At the HSE12 level, TiHfSSe₃ (P3m1) (at 0.5 GPa) (remark: doubtful) shows a calculated minimum direct band gap of 1.000 eV. At the DD-RSH-CAM level, delafossite CuAlO₂ (R-3m) shows a calculated minimum direct band gap of 5.170 eV. According to SOGGA11, SrBeSbH (P3m1) has a calculated minimum direct band gap of 2.252 eV. At the HSE06 level, In5AlP4As2 (P3m1) (+2.4% biaxial strain in the (0001) plane) shows a calculated minimum direct band gap of 1.144 eV, an energy relative to the unstrained structure of 13.05 meV atom⁻¹ and an average in-plane stress (σxx + σyy)/2 (tensile > 0) of 3.276 GPa. At the HSE06 level, Zn₆S₂Te₃Se (P1) shows a calculated minimum direct band gap of 2.157 eV and a direction-averaged hole mass mh (harmonic mean) of 0.343 m_e. At the DD-r²SCANH+SOC level, MgCd₂AsClI₂ (Pm) (on the lattice of MgZn2AsClI2) shows a calculated minimum direct band gap of 2.311 eV. At the LDA level, Pb₂SeTe (R-3m) shows a calculated minimum direct band gap of 0.302 eV. Experiment gives PbSe0.5Te0.5 (alloy, Fm-3m) a band gap of 0.3 eV (300 K, optical gap). According to LDA, In₂GaAlAs₄ (P-4m2) has a calculated minimum direct band gap of 0.274 eV. According to PBEsol+D3, Al3PSb2 (Imm2) (+3% biaxial strain in the (001) plane) has a calculated minimum direct band gap of 0.917 eV. At the HISS+SOC level, AlSiP (P3m1) shows a calculated minimum direct band gap of 3.078 eV. According to LDA, CsKS (R-3m) has a calculated minimum direct band gap of 2.469 eV. At the OFR2 level, LuInSe₂ (R3m) (-0.5% biaxial strain in the (0001) plane) shows a calculated minimum direct band gap of 1.839 eV. According to PBEsol, BaSr₃Mg₂As₄ (Cm) (+0.75% uniaxial strain along [001]) has a calculated minimum direct band gap of 1.017 eV. According to HSE06, BeZn₄Se₅ (I-4) has a calculated minimum direct band gap of 2.887 eV. At the r2SCAN level, Mg₂Zn₃O₅ (I-4m2) (-3% biaxial strain in the (001) plane, other dimensions held) shows a calculated minimum direct band gap of 1.988 eV. In experiments on Zn0.6Mg0.4O (alloy, wurtzite, P63mc), the optical gap is 4.35 eV (film, 298 K, approximate, excitonic absorption edge, barrier layers, optical transmittance). At the r2SCAN level, Mg3Te2S (Cc) (+1.5% biaxial strain in the (001) plane, other dimensions held) shows a calculated minimum direct band gap of 2.769 eV. At the LDA level, NaCaLaBr6 (P3) (-2.25% biaxial strain in the (11-20) plane, other dimensions held) shows a calculated minimum direct band gap of 3.210 eV. At the WC level, wurtzite ZnO (P63mc) (-2% biaxial strain in the (10-10) plane) shows a calculated minimum direct band gap of 0.694 eV. Experiment gives unstrained ZnO (adamantine, P63mc) a band gap of 3.3 eV (300 K). According to PBEsol, RbIO₃ (R3m) has a calculated minimum direct band gap of 2.465 eV. Experimentally, it has a band gap of 4.0 eV (powder). At the r²SCAN+D3(BJ) level, RbNa₂TaSe₄ (I-42m) (at 8 GPa) shows a calculated minimum direct band gap of 2.114 eV. At the HSE06 level, CsRbCdCa₂O₄ (Cm) shows a calculated minimum direct band gap of 2.915 eV. At the HSE06 level, stannite Cu2CdSnSe4 (I-42m) (+4.5% uniaxial strain along [001]) shows a calculated minimum direct band gap of 0.683 eV, an energy relative to the unstrained structure of 6.432 meV atom⁻¹ and a uniaxial normal stress (compression negative) of 1.899 GPa. When unstrained Cu2CdSnSe4 (stannite, I-42m) is measured, the band gap is 0.9 eV (298 K). At the r2SCAN level, CdGaAsS (R3m) shows a calculated minimum direct band gap of 0.981 eV. According to r2SCAN, Mg₂ZnO₃ (I4/mmm) (-2.4% uniaxial strain along [110]) has a calculated minimum direct band gap of 4.224 eV.